Simulation summary

Within DFT (PBEsol), ordered Hg0.5Zn0.5Te (P63mc) is found to have a ρ_calc of 6.938 g/cm^3, an average nearest-neighbor distance ⟨d_NN⟩ of 2.679 Å, a unit cell dimension a of 4.443 Å, a cell parameter along the c axis of 14.59 Å and a mean distance d_avg of the 4 nearest atoms from the Te site of 2.729 Å. ordered In0.5Ga0.5S (P63mc) was studied in r2SCAN+D3(BJ), where its formation enthalpy equals -0.75 eV per atom. SiSSe (P3m1) (at the lattice parameters of GeSSe) was studied in PBE+D3(BJ), where its harmonic average of the effective mass of holes over crystal directions equals 0.498 m0, its VRH shear modulus G equals 25.51 GPa, its VRH Young's modulus equals 59.60 GPa, its second-order elastic constant C11 equals 126.2 GPa and its second-order elastic constant C12 equals 26.87 GPa. Within DFT (r2SCAN), PtFe (Pm-3m) (remark: not the ground state; doubtful: it includes the strain energy of another functional's geometry) is found to have a formation enthalpy of -0.15 eV per atom. When PtFe (P4/mmm) is measured, the formation enthalpy is -45.9 kJ/mol (give or take 0.02). Within DFT (PBEsol), GaHgTe2 (R-3m) (remark: doubtful) is found to have a cell parameter along the c axis of 20.84 Å. ordered Cd0.5Zn0.5O (P3m1) was studied in DFT (PBEsol), where its bulk modulus B_0 equals 117 GPa. Within DFT (PBEsol), ordered In0.5Ga0.5P0.75As0.25 (Pmm2) is found to have a harmonic average of the effective mass of holes over crystal directions of 0.117 m0. Within DFT (PBEsol), cubic perovskite FeCaO3 is found to have a DOS within ~0.2 eV of E_F of 0.225 states/eV per atom, a near-E_F spin polarization of -33.71 % and a highest spin magnetic moment among all atomic sites of 2.746 μ_B. As measured, FeCaO3 (Pnma) has an ordered moment of 3.5 μB (for Fe, the larger of two Fe moments, in a spiral model, at 15 K, by neutron diffraction, on a powder). Within DFT (r2SCAN), Fe6GeO8 (Cc) is found to have a magnetic moment per atom of 0.00 μB/atom. LuYSi2O7 (C2/m) ((100)-plane biaxial strain: -1%) was studied in DFT (r2SCAN), where its electron effective mass m* equals 0.50 m0. quartz-type GaPO4 ((0001)-plane biaxial strain: +2%) was studied in HSE06@PBE, where its calculated bandgap equals 6.22 eV. Experimentally, unstrained GaPO4 (P3121) has a band gap of 7.1 eV. Within DFT (LDA), Y4P2O3 (P-6m2) is found to have a volume per atom of 17.2 Å3/atom.